[DFT (PBE)] GaTlTeSe (Ama2): calculated band gap = 0.36 eV
[SCAN] AuScGe (P4222): calculated band gap = 0.00 eV
[PBE0@PBE] Zn3STe2 (Cm): calculated band gap = 2.14 eV
[PW91] InGaP2 (P3m1): calculated band gap = 0.46 eV; vs expt.: InGaP2 (phase not stated): band gap = 1.83 eV (p-type layer in tandem cell)
[DFT (PBE)] SnTiF8, sheet: calculated band gap = 3.90 eV
[DFT (PBE)] Ga2CoMn (I4/mmm), -1.5% [001] uniaxial strain: calculated band gap = 0.00 eV
[LDA (VWN)+U] SnVS4 (P3m1), ferromagnetic: calculated band gap = 0.00 eV
[DFT (PBE)] ordered Mg0.75Zn0.25O (R-3m), (0001) in-plane biaxial strain of -1%: calculated band gap = 3.18 eV
[DFT (PBE)] ordered Hf0.25Zr0.75S2 (P4/mmm): calculated band gap = 0.00 eV
[DFT (r2SCAN)] disodium oxide (Pnma): calculated band gap = 2.68 eV
[DFT (r2SCAN)] W2NbCN2 (Cm), (001) in-plane biaxial strain of +1.5%: calculated band gap = 0.00 eV
[GW (G0W0 from PBE)] lead(II) fluoride (Fm-3m): calculated band gap = 6.45 eV; vs expt.: band gap = 5.0 eV (CaF2 type, approximate)
[hybrid DFT (HSE06)] ordered PbS0.5Se0.5 (P3m1): calculated band gap = 1.85 eV; vs expt.: PbS0.5Se0.5 (alloy, Fm-3m): band gap = 0.33 eV (300 K)
[WC] rutile titania (P42/mnm): calculated band gap = 1.81 eV; vs expt.: band gap = 3.0 eV (rutile, direct)
[DFT (r2SCAN)] distrontium cuprate (Immm), -1.5% [010] uniaxial strain: calculated band gap = 0.00 eV; vs expt.: unstrained Sr2CuO3 (single-chain cuprate, Immm): band gap = 1.5 eV
[AM05] GaInO3 (R3c), (0001) in-plane biaxial strain of +1.5%: calculated band gap = 1.27 eV; vs expt.: unstrained GaInO3 (β-Ga2O3 type, C2/m): band gap = 3.3 eV (approximate)